Calculated properties

DFT-LDA predicts that E-phase TiNiSi (100) (12.2 Å film) has a work function Φ of 4.8 eV.
RPBE predicts that TiPtSi2 (100) (#31) (6.0 Å film) has a work function Φ of 4.3 eV.
DFT (PBEsol) predicts that a (110) slab of white tin (tin) (10.3 Å film) has a work function Φ of 4.3 eV. As measured, Sn (I41/amd) has a work function of 4.42 eV.
r2SCAN meta-GGA predicts that Cu3Ti-type Cu3Sn (100) (4.3 Å film) has a work function Φ of 4.6 eV.
DFT (PBEsol) gives TiNiGe2 (100) (#31) (7.7 Å film) a work function Φ of 4.4 eV.
rev-vdW-DF2 gives the (10-10) surface of LiAuSn2 (P-3m1) (3.8 Å film) a work function Φ of 4.3 eV.
r2SCAN meta-GGA predicts that WMoSi4 (110) (#123) (9.0 Å film) has a work function Φ of 4.2 eV.
WC gives GeSi2C2Sn (100) (#119) (5.2 Å film) a work function Φ of 4.9 eV.
DFT (PBE) gives SrCu2Sb2 (100) (#129) (11.5 Å film) a work function Φ of 3.9 eV.
DFT (PBEsol) gives L12 LuGa3 (111) (7.2 Å film) a work function Φ of 4.2 eV.
DFT-LDA gives a sheet of 1T-VTe2 (P-3m1) (2 layers) (remark: doubtful) a work function Φ of 4.8 eV. In experiments on VTe2 (P-3m1), the work function is 4.7 eV (film, 1 layer, (001) face, 300 K, synchrotron photoemission).
vdW-DF-C09 predicts that FeNi (11-20) (#187) (5.0 Å film) has a work function Φ of 4.1 eV.
DFT (PBEsol) predicts that the (110) surface of AgCoAl (I4mm) (6.1 Å film) has a work function Φ of 4.7 eV.
DFT (PBE) gives the (001) surface of BaSi (Cmcm) (10.2 Å film) a work function Φ of 2.5 eV.
DFT (PBE) predicts that PdNiGeSi (010) (#26) (18.2 Å film) has a work function Φ of 4.3 eV.
DFT (PBEsol) gives B20 RuGe (001) (#198) (9.7 Å film) a work function Φ of 4.7 eV.
DFT (PBE) gives a (111) surface slab of CoSi2 (cobalt disilicide) (about 9 Å thick, with V for the outermost Si) a work function Φ of 3.3 eV.
DFT (PBEsol) gives a (0001) slab of CrSi2 (chromium disilicide) (#181) (6.4 Å film) (remark: doubtful) a work function Φ of 4.3 eV. In experiments on CrSi2 (P6222), the work function is 3.9 eV (approximate mid-value of reported values).
DFT-LDA predicts that WMoC2S2 (010) (#8) (3.7 Å film) has a work function Φ of 5.5 eV.
DFT-LDA predicts that marcasite-type iron diselenide (100) (#58) (4.7 Å film) (remark: doubtful) has a work function Φ of 5.2 eV.
DFT-LDA gives the (100) surface of TiSi (Cmmm) (3.7 Å film) a work function Φ of 4.0 eV.
DFT-LDA predicts that a (010) slab of WP2 (tungsten diphosphide) (#36) (11.1 Å film) has a work function Φ of 5.1 eV.
DFT (PBEsol) gives Mg2SnSiN4 (100) (#82) (7.1 Å film) a work function Φ of 5.4 eV.
DFT (PBEsol) predicts that TiMo3CN (010) (#44) (6.4 Å film) has a work function Φ of 4.2 eV.